DFT-PBEsol gives Mn3ZnN (Pm-3m) a mean density of states in a window of roughly ±0.4 eV centred on E_F of 0.923 states/eV per atom, a near-E_F spin polarization of -13.42 % and a largest single-site spin moment (m_max) of 1.293 μ_B. In experiments on Mn3ZnN (phase not stated), the ordered moment is 1.03 μB (for Mn, Mn_II site (one-third of Mn), low-temperature phase below 140 K, neutron diffraction). revPBE gives LaAlNb2O8 (Cm) a calculated E_gap of 3.00 eV. DFT-PBEsol gives the (001) facet of stishovite (SiO2) (P4_2/mnm) (6.7 Å film) an ionization potential of 6.84 eV. As measured, SiO2 (amorphous) has an ionisation energy of 9.4 eV. RPBE gives the (110) surface of CoNiAl2 (P4/mmm) (8.0 Å film) a workfunction of 4.69 eV. DFT (LDA) gives the (001) facet of Cu (8.9 Å film) a surface energy of 1.97 J/m2. In experiments on Cu (Fm-3m), the mean surface energy is 1.725 J/m² (crystal-vapour). vdW-DF-C09 predicts that the (11-20) facet of MgCdZnO3 (P3m1) (5.0 Å film) has an ionization potential of 5.34 eV. RPBE gives ordered ZnS0.75Te0.25 (P3m1) a calculated minimum direct band gap of 0.469 eV. r2SCAN+D3(BJ) predicts that a sheet of AgNO2 (Imm2) (1 layer) has an EA of 5.22 eV. PBE+D3(BJ) predicts that a neutral F interstitial in trigonal Se (P3221) (27-atom cell, from the pure elements) (remark: doubtful) has a formation energy E_f of -0.38 eV. PET-OMAD-S (machine-learned potential) gives tetragonal WSi2 (I4/mmm) an average volume per atom of 13.4 Å^3/atom. When it is measured, the volume is 13.48 Å³/atom (diffraction). PBE+D3(BJ) predicts that a sheet of TiSSe (P6_3mc) (3 layers) (remark: doubtful: the k-mesh, or the interpolation on it, may be too coarse) has a mean density of states in a window of roughly ±0.2 eV centred on E_F of 0.255 states/eV per atom. PET-OMat-S (machine-learned potential) predicts that a neutral Ti vacancy in C54 TiSi2 (Fddd) (36-atom cell, Ti-rich) has a formation energy E_f of 3.74 eV.